Computed values

Q: What does GW (G0W0 from r²SCAN) give for α-SnSe (Pnma)?
A: The calculated electronic band gap is 1.4 eV.
Experiment gives it a band gap of 0.9 eV (orthorhombic GeS type).

Q: What does DFT-HSE06 give for Li2LuTe4Y (P-3m1)?
A: The calculated electronic band gap is 1.5 eV.

Task: estimate the r²SCAN+rVV10 result for BiEu4OSb (I4mm).
Answer: calculated electronic band gap 0.0 eV

Task: estimate the DFT-PBE result for BeF4H2 (I-42d).
Answer: calculated electronic band gap 7.9 eV